Computed values

Within optB88-vdW, MgGe2ZrO5 (P3m1) (+1.5% biaxial strain in the (0001) plane, other dimensions held) is found to have an orientationally averaged effective hole mass (harmonic average) of 4.118 m_e.
chalcopyrite CuAlTe2 was studied in PBE, where its crystallographic density Dx equals 5.120 g/cm³, its average nearest-neighbour interatomic distance equals 2.616 Å, its length of lattice vector a equals 6.089 Å, its c equals 12.10 Å and its average nearest-neighbor distance at the 4-coordinate Te site equals 2.631 Å. As measured, CuAlTe2 (I-42d) has a density of 5.5 g/cm³ (chalcopyrite) and a = 5.976, c = 11.8 Å (chalcopyrite, 298 K).
rhombohedral Y2In3Al2N7 (R3m) was studied in PBE (remark: doubtful), where its electron effective mass equals 0.39 m_e.
Within rigid-ion Morse (force field), monoclinic TiSiO4 (P2) (uniaxial [001] strain of -1.5%) is found to have a wavenumber of the lowest-lying optical phonon at the Brillouin zone centre (negative if imaginary) of 31.76 cm^-1.
Within PBE, an isolated sheet of BiSbTe3 is found to have a conduction band minimum below the vacuum level of 4.30 eV.
trigonal InGaAlP3 (P3m1) was studied in PBE, where its formation energy per atom equals -0.39 eV/atom.
Within PBEsol0, ZnGeN2 (R3m) (+1.6% biaxial strain in the (0001) plane) is found to have a calculated VBM–CBM gap of 1.10 eV. Experimentally, unstrained ZnGeN2 (Pna21) has a band gap of 3.2 eV (powder, diffuse reflectance at room temperature).
spinel CdCr2O4 (in the ferromagnetic phase) was studied in SCAN, where its net spin moment equals 0.86 μ_B/atom.
Cd4HgTe5 (R3m) (-0.8% biaxial strain in the (0001) plane) was studied in PBEsol, where its strain energy equals 1.152 meV/atom and its avg. in-plane stress (+ = tension) equals -0.594 GPa.
Within HSE06, orthorhombic ordered Zr0.5Ti0.5O2 (Cmmm) (uniaxial [001] strain of +0.75%) is found to have a calculated VBM–CBM gap of 3.58 eV. Experiment gives unstrained Zr0.5Ti0.5O2 (alloy, Pbcn) a band gap of 3.65 eV (diffuse reflectance at room temperature).
TiFeO3 (R3c) was studied in PBE (remark: not the ground state), where its crystallographic density Dx equals 4.798 g/cm³, its average nearest-neighbour interatomic distance equals 1.933 Å, its length of lattice vector a equals 5.106 Å, its c equals 13.95 Å and its average nearest-neighbor distance at the 6-coordinate Fe site equals 2.101 Å. Experiment gives it a density of 4.9 g/cm³ (wangdaodeite (LiNbO3 type)) and a = 5.124, c = 13.747 Å (LiNbO3-type, hexagonal setting, synchrotron powder XRD).
Within SevenNet-0 (machine-learned potential), trigonal Mg3P2 (P-3m1) is found to have an elastic stiffness constant C44 of 29.48 GPa, a Voigt-Reuss-Hill Poisson ratio ν_VRH of 0.314, a speed of sound (longitudinal, polycrystalline) of 6.807 km s⁻¹, a polycrystalline transverse sound velocity of 3.545 km s⁻¹ and a ΘD (elastic) of 437.7 K.
Within LAK, SiSn (Pmma) (remark: doubtful: so small a gap may close between the k-points) is found to have a calculated VBM–CBM gap of 0.08 eV.
tetragonal Mg6Zn2AlN (P4/mmm) was studied in PBE, where its wavenumber of the lowest-lying optical phonon at the Brillouin zone centre (negative if imaginary) equals -156.8 cm^-1.
Within PBEsol, trigonal Ag3Bi2 (P-3m1) is found to have a density of states N(E) averaged over approximately EF ± 0.2 eV of 0.438 states/eV per atom.
Co2Cu (P-3m1) (+1.5% biaxial strain in the (0001) plane) was studied in PBEsol, where its out-of-plane strain normal to (0001) equals -0.851 %.
Within PBEsol, NaAuC2N2 (R-3) (-1% biaxial strain in the (0001) plane) (remark: doubtful) is found to have an orientationally averaged effective hole mass (harmonic average) of 0.290 m_e.
Within LDA, an isolated sheet of ordered W0.5Mo0.5O3 (both in-plane lattice constants changed by +1%) (remark: doubtful: the gap is so narrow that the bands may be crossed or inverted) is found to have a calculated direct band gap of 0.840 eV.
Within MS2, tetragonal Mn3Sn (I4/mmm) (+3.6% biaxial strain parallel to (001)) is found to have a density of states N(E) averaged over approximately EF ± 0.2 eV of 0.525 states/eV per atom, an average vF of 3.233 10⁵ m/s, a spin polarization near EF of -63.59 % and a highest spin magnetic moment among all atomic sites of 3.515 μB. As measured, unstrained Mn3Sn (phase not stated) has an ordered moment of 3 μB (for Mn, approximate, non-collinear 120 degree order).
Within vdW-DF-cx, tetragonal ordered Si0.5Ge0.25Sn0.25 (P-4m2) is found to have a calculated direct band gap of 0.210 eV.
Within LDA, WCrAs2Cl2 (P-6m2) is found to have a density of states N(E) averaged over approximately EF ± 0.2 eV of 0.782 states/eV per atom, a spin polarization near EF of 5.83 % and a highest spin magnetic moment among all atomic sites of 0.248 μB.
Within rev-vdW-DF2, rhombohedral InBN2 (R3m) is found to have an orientationally averaged effective hole mass (harmonic average) of 0.217 m_e.
Within PBE0, CuPt-ordered In0.5Ga0.5As (+2.4% biaxial strain parallel to (0001)) (remark: doubtful: the run may have ended in a false, metastable or unconverged electronic or spin state) is found to have a calculated VBM–CBM gap of 0.96 eV. Measurements on In0.5Ga0.5As (alloy, F-43m) find a band gap of 0.72 eV (polycrystal, 300 K, direct, n = 5e16 to 2.5e18 cm-3, photoconductivity).
TaSe2 (P63/mmc) was studied in optB88-vdW, where its density of states N(E) averaged over approximately EF ± 0.2 eV equals 0.837 states/eV per atom, its isotropic shear modulus μ (Hill approximation) equals 21.85 GPa, its polycrystalline Young's modulus (Hill) equals 56.46 GPa, its elastic stiffness constant C11 equals 153.0 GPa, its elastic stiffness constant C12 equals 52.81 GPa and its elastic stiffness constant C13 equals 8.40 GPa.
Within rSCAN, trigonal TaSnS3Se (P3m1) is found to have a density of states N(E) averaged over approximately EF ± 0.2 eV of 0.335 states/eV per atom.
Within PBEsol, trigonal YAl3N4 (P3m1) is found to have a volume of 12.1 Å3/atom.
orthorhombic AuAg12In3 (Pmmm) was studied in PBEsol, where its formation energy per atom equals -0.06 eV/atom.
An isolated sheet of BiScSeTe2 (uniaxial strain of +1.2% parallel to the shortest primitive vector) was studied in PBEsol, where its in-plane lateral strain equals -0.244 %.
Within LDA, hexagonal TaCrMo2N4 (P-6m2) (under uniaxial strain of -2.25% in the [11-20] direction, other dimensions fixed) is found to have a density of states N(E) averaged over approximately EF ± 0.2 eV of 0.440 states/eV per atom.
orthorhombic HfTiGe2Si2 (F222) (-1.2% biaxial strain parallel to (001)) was studied in PBE, where its density of states N(E) averaged over approximately EF ± 0.2 eV equals 0.357 states/eV per atom, its strain energy equals 3.957 meV/atom and its avg. in-plane stress (+ = tension) equals -3.307 GPa.
hexagonal Fe2CoNi (P-6m2) (+2% biaxial strain parallel to (11-20)) was studied in PBEsol, where its net spin moment equals 1.70 μ_B/atom.
Within RPBE, monoclinic GePb3C3Sn (Pm) (+1% biaxial strain parallel to (100)) is found to have a density of states N(E) averaged over approximately EF ± 0.2 eV of 0.171 states/eV per atom.